Crystal & Space group & System & Theory & Result & experiment \\
\hline
Sc$_{3}$Sb$_{2}$Te & P6$_{3}$/mmc, no. 194 & - & DFT-r2SCAN & lattice constant a 4.174 Å; unit-cell parameter c 20.39 Å; calculated density 5.462 g/cm3; ⟨d$_{NN}$⟩ 2.916 Å & - \\
BaBiBS$_{4}$ & C2/m, no. 12 & - & DFT-HSE06 & lattice constant a 15.28 Å; cell length b 6.242 Å; unit-cell parameter c 7.711 Å; calculated density 4.468 g/cm3; ⟨d$_{NN}$⟩ 2.198 Å; interaxial angle β in the conventional cell 101.1 ° & a = 14.989, b = 6.246, c = 7.559 Å (single crystal, 293 K, single-crystal diffraction, on the paper's own axes) \\
Au$_{5}$In$_{2}$Sn$_{2}$ & P$\bar{3}$m1, no. 164 & at a pressure of 0.5 GPa & DFT-PBEsol & lattice constant a 4.314 Å; calculated density 12.66 g/cm3; ⟨d$_{NN}$⟩ 2.803 Å; shortest bond length from Au to its first coordination sphere 2.747 Å; largest Au–ligand distance in the first coordination shell 2.869 Å; relative volume change -0.900 % & - \\
IrNiCu$_{3}$Al$_{5}$ & Cm, no. 8 & - & DFT-r2SCAN & lattice constant a 12.08 Å; cell length b 4.038 Å; unit-cell parameter c 6.693 Å; calculated density 6.965 g/cm3; ⟨d$_{NN}$⟩ 2.455 Å; interaxial angle β in the conventional cell 122.7 ° & - \\